r2SCAN+rVV10 predicts that orthorhombic ScSrLiTe₃ in Cmcm has a bulk modulus of 41 GPa.

r²SCAN predicts that monoclinic Fe₂K₂O₃Se in C2 has a largest atomic moment of 3.39 μB, a magnetisation of 0.00 T and a lead of parallel spins over the best other order of -474.4 meV per magnetic atom.

r2SCAN+rVV10 gives triclinic Tl₈K₂Se₅ in P1 a density of 7.53 g/cm³, an energy above competing phases of 6 meV/atom and a cohesive energy of 2.88 eV/atom.

r²SCAN predicts that triclinic CrLi₃NaO₅ in P1̄ has an electronic permittivity by r2SCAN of 4.10.

r²SCAN predicts that cubic IrCoFeMn in F4̄3m has a magnetic moment of 2.2 μB/atom.

r2SCAN+U gives monoclinic VTaSr₂O₆ in C2 a magnetic moment of 0.0 μB/atom.

r2SCAN+U gives orthorhombic CrCoLiF₆ in Cmmm a volume of 11 Å³/atom.

r²SCAN gives Hg3Al6S11 in P1 a magnetic moment of 0.0 μB/atom.

Experimentally, K2MoCl6 (Fm-3m) has a volume of 26.55 Å³/atom (diffraction). r2SCAN+U+rVV10 predicts that monoclinic potassium hexachloromolybdate(IV) in C2/m has a volume of 26 Å³/atom.

optB86b-vdW gives rhombohedral Si₂H₃ClF₄ in R3m a density of 1.50 g/cm³ and an energy above competing phases of 39 meV/atom.

r2SCAN+U gives triclinic Al₇CrO₁₄H₄ in P1 a formation energy of -2.8 eV/atom.

r²SCAN predicts that tetragonal Co₂GdBaO₅ in P4/mmm has a magnetic moment of 0.0 μB/atom.